Calculated properties

| Formula | Space group | System | Functional | Average volume per atom [Å3/atom] | experiment |
|---|---|---|---|---|---|
| In2GaAlS6 | P-6m2 | at 0.5 GPa | PET-OMat-S+D3(BJ) (machine-learned potential) | 20.6 | - |
| TaNbC2 | R-3m | +2.4% biaxial strain in the (0001) plane | DFT-PBEsol | 11.3 | - |
| MgCdAlGa3S8 | R3m | - | DFT-PBEsol | 19.5 | - |
| GaAlN2 | P3m1 | - | SevenNet-0 (machine-learned potential) | 11.2 | - |
| In3AlN4 | Pmm2 | - | PET-OMAD-S+D3(BJ) (machine-learned potential) | 13.8 | - |
| IrCu | R-3m | - | DFT-PBEsol | 13.0 | - |
| Ge2SbAsTe5 | P3m1 | +0.75% biaxial strain in the (0001) plane | rev-vdW-DF2 | 29.1 | - |
| Y4S3Te3 | R3m | - | PBE+D3(BJ) | 27.8 | - |
| blue gold (AuIn2) | - | -1% biaxial strain in the (001) plane | MACE-MPA-0 (machine-learned potential) | 24.8 | unstrained AuIn2 (Fm-3m): volume 22.91 Å³/atom (diffraction) |
| D022 tantalum trialuminide | I4/mmm | - | BLYP | 16.5 | volume 15.75 Å³/atom (293 K, diffraction) |
| Sr2TiHfO6 | I4/m | - | DFT-PBE | 13.1 | - |
| Sc2InGaO6 | P-6m2 | - | SevenNet-0 (machine-learned potential) | 12.4 | - |
| In3P2Sb | P3m1 | - | MACE-MPA-0 (machine-learned potential) | 29.6 | - |
| WPt | P4/mmm | - | PET-OMat-S (machine-learned potential) | 15.6 | - |
| TiTaSi4 | Amm2 | +1% uniaxial strain along [010] | MACE-MPA-0 (machine-learned potential) | 14.5 | - |
| FeB | I41/amd | - | DFT-PBE | 8.0 | FeB (Pnma): volume 8.23 Å³/atom (300 K, diffraction) |